{"compound": "Ca5Pd", "space_group": "P-62m", "method": "HSE06", "formation energy from the elements [eV atom⁻¹]": -0.03}
{"compound": "ZrAuGa2", "space_group": "P4/mmm", "method": "r2SCAN", "computed bandgap energy [eV]": 0.00}
{"compound": "Sc5C", "space_group": "R-3m", "method": "PET-OMAD-S (machine-learned potential)", "incompressibility [GPa]": 58}
{"compound": "LaCo2Ge2", "space_group": "I4/mmm", "method": "mBEEF", "density of electronic states g(E) within roughly 0.2 eV on either side of the Fermi level [states/eV per atom]": 0.535}
{"compound": "Ti2VCu", "space_group": "P42/mmc", "method": "r2SCAN", "remark": "without LO-TO splitting", "ω_max(Γ) [cm-1]": 346}
{"compound": "TiRu4", "space_group": "I4/m", "method": "HSEsol", "computed bandgap energy [eV]": 0.00}
{"compound": "Ca2CdWO6", "space_group": "I4/m", "system": "at 6 GPa", "method": "HSE06+BSE", "binding energy of the lowest Q = 0 exciton [eV]": 0.740, "BSE refractive index at 589 nm": 2.255}
{"compound": "Nb2Pt3", "space_group": "I4/mmm", "method": "SCAN+rVV10", "density of electronic states g(E) within roughly 0.2 eV on either side of the Fermi level [states/eV per atom]": 0.809}
{"compound": "tetragonal platinum monosulfide", "system": "shear strain of +1.5% between the [110] and [001] directions", "method": "BEEF-vdW", "strain energy [meV atom⁻¹]": 0.364, "shear stress [GPa]": 0.396}
{"compound": "Ag2LiRhH6", "space_group": "P-3m1", "method": "PBEsol", "ε(0)": 11.9}
{"compound": "GaAl5As5Sb", "space_group": "P3m1", "method": "PET-OMat-S (machine-learned potential)", "incompressibility [GPa]": 62}
{"compound": "Hf2AgCu", "space_group": "P4mm", "method": "PET-MAD-S 1.6 (machine-learned potential)", "incompressibility [GPa]": 122}
{"compound": "RbLaIn2Cl6", "space_group": "R3", "method": "PET-OMat-S (machine-learned potential)", "volume per atom [A^3/atom]": 37.9}
{"compound": "CsKRb2Li4Te4", "space_group": "I4mm", "system": "(001) plane strained biaxially by +1.5%, remaining dimensions unchanged", "method": "PBEsol", "strain energy [meV atom⁻¹]": 1.965, "direction-averaged in-plane stress σip (positive for tension) [GPa]": 0.645}
{"compound": "HgSnSe", "space_group": "Cmme", "method": "rev-vdW-DF2", "density of electronic states g(E) within roughly 0.2 eV on either side of the Fermi level [states/eV per atom]": 0.119}
{"compound": "carbon dioxide", "space_group": "C2", "system": "biaxial ε∥ = -2%, (001) plane", "method": "r2SCAN", "lowest optical-branch frequency at the BZ center (negative for an imaginary mode) [cm-1]": 158.0, "mean clamped-ion dielectric constant": 2.702, "directionally averaged long-wavelength refractive index": 1.644, "lab value": "unstrained CO2 (solid, Pa-3): refractive index 1.41 (at 589 nm)"}
{"compound": "ZnAlBO4", "space_group": "I-4", "system": "+0.8% biaxial strain in the (001) plane", "method": "r2SCAN", "remark": "without LO-TO splitting", "ω_max(Γ) [cm-1]": 933}
{"compound": "wurtzite gallium(III) nitride", "system": "+2.4% uniaxial deformation along [1-100]", "method": "PBEsol", "volume per atom [A^3/atom]": 11.5, "lab value": "unstrained GaN (P63mc): volume 11.52 Å³/atom (diffraction)"}
{"compound": "Cs2TlInI4", "space_group": "P2/m", "method": "PBEsol", "volume per atom [A^3/atom]": 47.5}
{"compound": "La3SbBiAs", "space_group": "C2/c", "system": "at 1.5 GPa", "method": "PET-MAD-S 1.6 (machine-learned potential)", "remark": "without LO-TO splitting", "ω_max(Γ) [cm-1]": 145}
{"compound": "Nb3Ru4Ir", "space_group": "I4/mmm", "method": "HSE06", "density of electronic states g(E) within roughly 0.2 eV on either side of the Fermi level [states/eV per atom]": 0.612}
{"compound": "B2NP", "space_group": "P-4m2", "system": "(110) plane strained biaxially by +2.4%, remaining dimensions unchanged", "method": "HSE06", "computed bandgap energy [eV]": 2.10}
{"compound": "CsKSb2STe2Se", "space_group": "P1", "method": "PBEsol", "Hill-averaged shear modulus GH [GPa]": 4.93, "VRH Young's modulus [GPa]": 12.98, "highest Gamma-point phonon wavenumber of the calculated cell [cm-1]": 328.2, "excess enthalpy over a mechanical mixture of P1 K2Sb2STe2Se and P1 Cs2Sb2STe2Se [meV atom⁻¹]": -2.177, "Poisson's ratio (Voigt–Reuss–Hill average)": 0.316, "aggregate compressional wave velocity VP [km/s]": 2.061}
{"compound": "Co3NiMn4", "space_group": "Im-3m", "method": "MS0", "formation energy from the elements [eV atom⁻¹]": -0.27}